Simulation summary

crystal & symmetry & case & method & remark & computed E_gap [eV] & lab value \\
\hline
S1 Tl2 & P-3m1 & in the Tl2Se lattice & optB86b-vdW & - & 0.1 & unstrained S1 Tl2 (R-3): band gap 1.2 eV \\
Be2 Cd1 Se5 Zn2 & R3m & - & r2SCAN & - & 2.0 & - \\
Hf1 S1 Se1 & P3m1 & at p = 4 GPa & PBEsol0 & - & 1.5 & - \\
B2 Ir3 Sc1 & P6/mmm & - & HSE03 & - & 0.0 & - \\
PdCoO2 delafossite & - & +1.5% [0001] uniaxial strain, lateral dimensions fixed & r2SCAN & - & 0.0 & unstrained PdCoO2 (delafossite, R-3m): band gap 0 eV (metallic, no gap) \\
Sn3SeS5 & P3m1 & - & GW (G₀W₀@HSE06) & - & 2.0 & - \\
Ag2GeSTe2 & Cmc21 & - & HSE06 & - & 0.6 & - \\
Mg1 S3 Zn2 & P3m1 & - & CAM-B3LYP & - & 6.3 & - \\
Ru1 Te2 & Pa-3 & at p = 2 GPa & HSE06 & - & 0.7 & Ru1 Te2 (Pa-3) at ambient pressure: band gap 0.39 eV (single crystal, optical absorption) \\
ordered Mg0.5Zn0.5S0.75Te0.25 & R3m & +1.5% equibiaxial strain in (0001) & TM & - & 0.5 & - \\
GaAl3BAs5 & R3m & +1.5% biaxial strain in the (0001) plane, other dimensions held & r2SCAN & - & 0.4 & - \\
C1 Ge1 Sn10 & P3m1 & - & r2SCAN+SOC & - & 0.0 & - \\
Gd1 Mo1 N3 & Cmcm & - & rev-vdW-DF2+U & - & 0.7 & - \\
rock-salt MgO & - & - & HSE06@PBE & - & 6.5 & band gap 7.6 eV \\
ScCuIn & F-43m & on the lattice of ScZnIn & r2SCAN & - & 0.0 & - \\
Cs1 Nd1 S2 & P63/mmc & - & r2SCAN & - & 1.4 & - \\
La2 O6 Pb1 Sr1 & R-3 & in the SrLa2SnO6 lattice & LDA & - & 2.8 & - \\
Heusler Rh2CuSn & - & - & rSCAN & - & 0.0 & - \\
ordered In0.75Al0.25Sb & R3m & - & GW (G₀W₀@r2SCAN) & - & 0.8 & - \\
Ga2 N4 Sn1 Zn1 & I-4 & - & HISS & - & 2.7 & - \\
Ag1 Ga1 Ge1 Se4 & I-4 & +2.4% [100] uniaxial strain, lateral dimensions fixed & r2SCAN+D3(BJ)-ATM & - & 1.6 & unstrained Ag0.5Ga0.5Ge0.5Se2 (alloy, I-42d): band gap 1.86 eV \\
As2 Ba1 Cr1 Ni1 & I-4m2 & (100) in-plane biaxial strain of +3.6%, no out-of-plane cell relaxation & LDA & - & 0.0 & - \\
ordered Mg0.5Zn0.5S0.25Te0.75 & Pmm2 & +3% [100] uniaxial strain, lateral dimensions fixed & PBEsol+U & - & 1.2 & - \\
N3 Nb1 Ta2 & P-62c & - & PBEsol+DMFT & - & 0.0 & - \\
Mo1 N1 Ti1 & Pmn21 & - & PBEsol+DMFT & - & 0.0 & - \\
Ge1 Si5 & Imm2 & - & GW (G₀W₀@r2SCAN) & - & 1.2 & - \\
ordered CaS0.75Se0.25 & Pm-3m & - & HSE06 & - & 3.3 & - \\
Ca2 Ir1 N2 Pt1 & Pmmm & - & HSE06 & - & 0.0 & - \\
Ge3SSeTe4 & P3m1 & - & rev-vdW-DF2 & - & 0.0 & - \\
As1 Rb1 Zn1 & P63/mmc & - & HSE06 & - & 1.0 & - \\
CsRbNa2Se2 & P4mm & - & OFR2 & - & 2.3 & - \\
Co1 K1 O2 & P4/nmm & - & PBEsol+DMFT & not the ground state & 2.9 & - \\